Comparing methods with experiment: lattice constant a

CaIn2 (P63/mmc)
- experiment: 4.9 Å (CaIn2 type)
- experiment: 4.895 Å (CaIn2 type)
- calculated, r2SCAN meta-GGA: 4.904 Å
- calculated, DFT (PBEsol): 4.872 Å
- calculated, DFT (PBE): 4.962 Å

Fe3Sn (P63/mmc)
- experiment: 5.46 Å (DO19)
- experiment: 5.458 Å (Ni3Sn type (D0_19), X-ray diffraction)
- calculated, DFT (PBEsol): 5.352 Å

β-SrCN2 (R-3m)
- experiment: 3.973 Å (293 K, diffraction)
- calculated, RPBE: 4.072 Å
- calculated, DFT (PBE): 4.004 Å
- calculated, DFT-LDA: 3.878 Å
- calculated, B3LYP: 4.014 Å
- calculated, DFT (PBEsol): 3.946 Å
- calculated, r2SCAN meta-GGA: 3.975 Å
- calculated, HSE06 hybrid DFT: 3.986 Å
- calculated, PBE0: 3.983 Å

Rb2Te (Fm-3m)
- experiment: 8.49 Å (powder)
- calculated, DFT-LDA: 8.278 Å